DFT results

formula; symmetry; system; functional; remark; result; measured
C15 ZrMn2; Fd-3m; -; MACE-MPA-0 (machine-learned potential); -; E_f -0.24 eV atom⁻¹; ZrMn2 (P63/mmc): formation enthalpy -66.6 kJ/mol (high-temperature drop calorimetry)
rock-salt calcium sulfide; Fm-3m; -; r2SCAN; -; calculated energy band gap 2.84 eV; band gap 4.41 eV
HfTaV2Si4; Pmmm; -; r2SCAN; doubtful: it includes the strain energy of another functional's geometry; E_f -0.27 eV atom⁻¹; -
NiAs-type chromium antimonide; P6_3/mmc; -; PET-OMat-S (machine-learned potential); -; average volume per atom 20.5 Å3/atom; volume 19.88 Å³/atom (diffraction)
HfZrN2; C2/m; -1.5% uniaxial strain along [001]; PBE; -; "lattice parameter along the a axis 12.24 Å; b 3.189 Å; lattice parameter c 5.420 Å; density ρ 10.43 g/cm3; average nearest-neighbor distance ⟨dNN⟩ 2.259 Å; shortest N–neighbor distance in the first coordination shell 2.250 Å"; -
PdPb2; I4/mcm; at p = 1 GPa; MACE-MPA-0 (machine-learned potential); -; average volume per atom 23.9 Å3/atom; PdPb2 (I4/mcm) at ambient pressure: volume 22.95 Å³/atom (diffraction)
L12 VPt3; -; -; r2SCAN+rVV10; -; magnetic moment 0.33 Bohr magnetons per atom; saturation moment per atom 0.025 μB (4.2 K, high-field magnetization to 150 kOe)
ZrCoGe2Si2; R3m; -; PBE; -; "density ρ 5.864 g/cm3; average nearest-neighbor distance ⟨dNN⟩ 2.412 Å; lattice parameter along the a axis 3.751 Å; lattice parameter c 24.51 Å; average distance from the Zr site to its 8 nearest neighbors 2.850 Å"; -
HfSeTe; -; atomically thin sheet, in-plane strain: +2.4%, biaxial; HSE06; -; electron affinity (EA) 4.77 eV; -
In3P2As; P3m1; biaxial ε∥ = -1.5%, (0001) plane; r2SCAN; -; εzz (z normal to the (0001) plane) 0.883 %; -
ScB2N3; P6_3/mcm; keeping the AlB2N3 lattice; rev-vdW-DF2; -; "average nearest-neighbor distance ⟨dNN⟩ 1.501 Å; average distance from the Sc site to its 3 nearest neighbors 1.967 Å"; -
Sr2HfTiO6; P4/mmm; at p = 12 GPa; PBEsol; -; average volume per atom 12.2 Å3/atom; -
CsW2O6; Fd-3m; +1% biaxial strain in the (001) plane; PBE; -; "density ρ 6.868 g/cm3; average nearest-neighbor distance ⟨dNN⟩ 2.099 Å; shortest Cs–neighbor distance in the first coordination shell 3.278 Å; longest Cs–neighbour distance in the first coordination sphere 3.341 Å; εzz (z normal to the (001) plane) -0.716 %"; -
L12 Pd3Pt; Pm-3m; -; PBE+SOC; -; DOS near EF (about ±0.2 eV) 1.745 states/eV per atom; -
B2 ZnLa; -; -; PET-OMat-S (machine-learned potential); -; bulk modulus K 44 GPa; -
B20 cobalt monosilicide; -; biaxial ε∥ = +1.2%, (001) plane; GFN1-xTB (tight binding); without LO-TO splitting; highest-frequency Γ mode without LO–TO splitting 405 cm-1; unstrained CoSi (B20 cubic, P213): highest zone-centre phonon 423.4 cm⁻¹ (single crystal, 40 K, inelastic neutron scattering)
Si5GeN8; Cc; -; PBEsol; -; "lattice parameter along the a axis 7.846 Å; b 13.64 Å; lattice parameter c 5.707 Å; density ρ 3.535 g/cm3; average nearest-neighbor distance ⟨dNN⟩ 1.745 Å; β angle of the conventional unit cell 90.63 °"; -
InAlZnO4; R3m; -; PBE; -; "lattice parameter along the a axis 3.292 Å; lattice parameter c 25.92 Å; density ρ 5.552 g/cm3; average nearest-neighbor distance ⟨dNN⟩ 1.968 Å"; -
In4GaSb5; R3m; +0.5% axial strain in the [11-20] direction; PBE; -; average volume per atom 35.3 Å3/atom; -
ZrPdTe2S2; P2/m; -; LAK; -; DOS near EF (about ±0.2 eV) 0.223 states/eV per atom; -
Ti2WMoC4; C2/m; +3% biaxial strain in the (001) plane; r2SCAN; -; "DOS near EF (about ±0.2 eV) 0.318 states/eV per atom; strain energy 36.94 meV/atom; average in-plane stress (σxx + σyy)/2 (tensile > 0) 18.35 GPa"; -
AuCu2Sn; P-6m2; -; PBEsol; -; E_f 0.07 eV atom⁻¹; -
GaIn2AsSb2; P3m1; -; r2SCAN; -; average volume per atom 30.9 Å3/atom; -
Pb2SrInO6; Fm-3m; -; SevenNet-l3i5 (machine-learned potential); -; E_f -0.87 eV atom⁻¹; -